At the PET-MAD-S 1.6 (machine-learned potential) level, Y2Ga2Al3As7 (space group R3m) shows a volume of 26 A^3/atom.
According to r2SCAN meta-GGA, CaMgBiH (space group P4/nmm) has a volume of 22 A^3/atom.
According to DFT (PBEsol), Ti2Pt2TlSb (space group I-42d) has a volume of 20 A^3/atom.
According to DFT (PBEsol), Al2AsSb (space group P3m1) (+1% biaxial strain in the (0001) plane) has a volume of 26 A^3/atom.
According to MACE-MPA-0 (machine-learned potential), LiZrSe2 (space group P-3m1) (-0.75% uniaxial strain along [0001]) has a volume of 20 A^3/atom.
According to PBEsol+D3, LaAgOSe (space group P4/nmm) (+2% uniaxial strain along [001]) has a volume of 19 A^3/atom.
According to PET-OMAD-S+D3(BJ) (machine-learned potential), lanthanum arsenate (LaAsO4) (space group I41/amd) has a volume of 15 A^3/atom.
As measured, PS (C2/c) has a volume of 23.57 Å³/atom (diffraction). According to DFT-LDA, PS (space group C2/c) has a volume of 21 A^3/atom.
At the DFT (PBEsol) level, ScNiAl (space group P63/mmc) shows a volume of 16 A^3/atom.
According to AM05, SrPd (space group Cmcm) has a volume of 27 A^3/atom.
According to HSE06 hybrid DFT, Sc5FeS6 (space group P-31m) (remark: not the ground state) has a volume of 18 A^3/atom.
When Ge (Fd-3m) is measured, the volume is 22.63 Å³/atom (298 K, diffraction). According to LAK, germanium (Ge) (space group P-62m) has a volume of 20 A^3/atom.
At the r²SCAN+D3(BJ) level, ordered ZrS0.5Se1.5 (space group Pm) shows a volume of 25 A^3/atom.
According to DFT (PBEsol), HfNb3Si2C6 (space group P3m1) has a volume of 13 A^3/atom.
According to MS-PBEl, PdAuZn (space group I4mm) (+0.75% biaxial strain in the (001) plane) has a volume of 15 A^3/atom.
At the optB88-vdW level, Na2B2ZrO6 (space group R-3m) shows a volume of 12 A^3/atom.